DFT results

FeCa3O4 [R-3m, no. 166] by r2SCAN+U (remark: the magnetic order is undecided) => maximum magnetic moment on an individual atom 3.55 μB, J_s 0.46 T, min(E_non-FM) − E_FM 0.0 meV per magnetic atom
MnLiRbO3 [P-1, no. 2] by r2SCAN+U => maximum magnetic moment on an individual atom 2.57 μB, J_s 0.00 T, min(E_non-FM) − E_FM -90 meV per magnetic atom
iron vanadate [I-4, no. 82] by r2SCAN+U => maximum magnetic moment on an individual atom 3.78 μB, J_s 0.00 T, min(E_non-FM) − E_FM -19 meV per magnetic atom; vs measured: FeVO4 (P-1): ordered moment = 4.51 μB (for Fe, the largest of three sites, along the ellipse's major axis, at 2 K, by neutron diffraction)
SrEuCl2F2 [P4mm] by DFT-r2SCAN (remark: the magnetic order is undecided) => maximum magnetic moment on an individual atom 6.77 μB, J_s 0.69 T, min(E_non-FM) − E_FM 0.0 meV per magnetic atom